Computed values

| crystal | symmetry | case | functional | remark | volume per atom [Å³ per atom] | experiment |
|---|---|---|---|---|---|---|
| Sc₂GeO₄ | Fd3̄m | at 12 gigapascals | BEEF-vdW | - | 12.5 | - |
| Pb₄Au₄Sr₃Ba | C2/m | - | LDA | doubtful: it relaxed to a cell whose proportions differ from the given one's by over 8% | 26.8 | - |
| zinc blende cadmium(II) sulfide | F4̄3m | under uniaxial strain of +1% in the [110] direction | optB88-vdW | - | 26.5 | unstrained CdS (F-43m): volume 24.81 Å³/atom (diffraction) |
| Pd₉Fe₇ | I4/mmm | - | r2SCAN | not the ground state | 14.1 | - |
| CoFe₂YC | P4/mmm | - | PBEsol | - | 11.6 | - |
| GeSi3C3Sn | P3m1 | - | PET-MAD-S 1.6 (machine-learned potential) | - | 14.0 | - |
| Al₂PdPt₃Y₂ | P3m1 | under uniaxial strain of -1% in the [0001] direction | r2SCAN | - | 18.6 | - |
| W₂NbO₆ | P4₂/mnm | - | PBEsol | - | 11.2 | - |